DFT results

Within BLYP, orthorhombic SiP (remark: it relaxed far from the starting structure) is found to have a cell volume per atom of 36.1 Å^3/atom. In experiments on SiP (Cmc21), the volume is 20.64 Å³/atom (293 K, diffraction).
Within GGA-PBE, Mn5Si3-type Ti5Si3 is found to have an a of 7.470 Å and a c-axis length of 5.128 Å. As measured, it has a = 7.465 Å (hexagonal).
TiLi2GeO5 (P4/nmm, no. 129) was studied in r²SCAN (remark: of the electrons alone, at long wavelengths), where its linear birefringence equals 0.0806.
YB6 (Pm-3m) was studied in vdW-DF3-opt2, where its formation energy from the elements equals -0.41 eV per atom.
Within HSEsol, dwornikite (NiSO4·H2O) is found to have a calculated band-gap energy of 5.58 eV.
ZrS3 (P21/m, no. 11) was studied in BLYP (remark: it relaxed far from the starting structure), where its highest Γ-point phonon frequency including LO-TO splitting equals 500 cm^-1.
FeGeO6H6 (P1, no. 1) was studied in PBE+U (remark: in the model cell's axes, which needn't be the real crystal's), where its stiffness matrix element C11 equals 142 GPa, its stiffness matrix element C12 equals 34.4 GPa, its stiffness matrix element C13 equals 36.6 GPa, its stiffness matrix element C33 equals 154 GPa, its stiffness matrix element C44 equals 36.1 GPa and its stiffness matrix element C66 equals 39.5 GPa.
NbSmO4 (C2/c, no. 15) was studied in r2SCANh, where its a equals 7.185 Å, its unit cell dimension b equals 11.177 Å, its c-axis length equals 5.138 Å and its crystallographic angle β equals 131.60 deg. When it is measured, b = 11.18 Å (powder XRD, on the paper's own axes).